Calculated properties

Mg₄SeTe₃ [I-42m, No. 121], (001) in-plane biaxial strain of +1.6%
functional: DFT (r2SCAN)
volume: 32.0 Å³ per atom

B20 RuSi, under uniaxial strain of +1% in the [110] direction, other dimensions fixed
functional: SOGGA11
remark: without LO-TO splitting
highest zone-center phonon: 435 cm⁻¹

CaFePtSi₂ [I-4m2, No. 119]
functional: optB86b-vdW
formation energy: -0.74 eV per atom

SrB₂Te₄ [Cccm, No. 66]
functional: PET-OMAD-S+D3(BJ) (machine-learned potential)
bulk modulus: 37 GPa

MgCd₂WO₆ [R3, No. 146], 7.5 GPa
functional: MACE-MPA-0+D3(BJ) (machine-learned potential)
volume: 11.3 Å³ per atom

La2GeMoO8 [I-4], +2.4% biaxial strain in the (001) plane, other dimensions held
functional: DFT (r2SCAN)
lowest optical phonon at the zone centre (negative if imaginary): 89.31 cm⁻¹
mean electronic relative permittivity: 4.222
long-wavelength refractive index (mean over directions): 2.055
birefringence (extraordinary less ordinary index): -0.048

cubic Mg₂Si, 6 GPa
functional: SG4
volume: 19.2 Å³ per atom
measured: Mg2Si (Fm-3m) at ambient pressure: volume = 21.22 Å³/atom (diffraction)

SO₂ [P1, No. 1], 2 GPa
functional: PET-MAD-S 1.6+D3(BJ) (machine-learned potential)
volume: 15.6 Å³ per atom
measured: SO2 (Aea2) at ambient pressure: volume = 18.45 Å³/atom (143 K, diffraction)

Hf₂SiO [P6₃/mmc, No. 194]
functional: hybrid DFT (HSE06)
lowest optical phonon at the zone centre (negative if imaginary): 59.72 cm⁻¹

TaZn3 [P4/mmm]
functional: DFT (PBEsol)
elastic constant C33: 151.1 GPa
elastic constant C44: 101.8 GPa
Drude plasma energy (mean over directions): 5.021 eV
Drude plasma energy (in the basal plane): 5.662 eV
Drude plasma energy (along c): 3.393 eV
resistivity times mean free path, ρλ (mean over directions): 15.98 10⁻¹⁶ Ω m²

CdI2-type VI2 [P-3m1], -3% uniaxial strain along [1-100]
functional: DD-RSH-CAM
calculated band gap: 4.74 eV

GaIn₄N₅ [Imm2, No. 44]
functional: DFT (PBEsol)
remark: without LO-TO splitting
highest zone-center phonon: 617 cm⁻¹

Ir5RhSi4 [C2/m], +1.2% biaxial strain in the (001) plane
functional: PET-OMat-S (machine-learned potential)
energy relative to the unstrained cell: 6.424 meV/atom
mean in-plane stress, positive in tension: 5.902 GPa

MgZnSe₂ [R3m, No. 160], (0001) in-plane biaxial strain of +1.5%
functional: SOGGA11-X
calculated band gap: 4.36 eV

NaSr₂AcSe₄ [P2/m, No. 10]
functional: MS-B86bl
formation energy: -1.92 eV per atom

solid hydrogen peroxide (HO)
functional: HSE06+D3
lowest optical phonon at the zone centre (negative if imaginary): 91.86 cm⁻¹